Calculated properties

Q: What does r2SCAN+D4 give for YFe3 (R-3m)?
A: The average volume per atom is 15.6 Å³/atom.

Q: What does DFT-PBEsol give for K2EuSiSe5 (P21/c)?
A: The average volume per atom is 27.4 Å³/atom.
In the lab, it shows a volume of 28.44 Å³/atom (171 K, diffraction).

Task: estimate the rev-vdW-DF2 result for CsTa3O6(SeO3)2 (P-3m1).
Answer: average volume per atom 15.7 Å³/atom
In experiments on it, the volume is 15.47 Å³/atom (293 K, diffraction).

Q: What does optB86b-vdW give for infinite-layer LaNiO2?
A: The average volume per atom is 13.0 Å³/atom.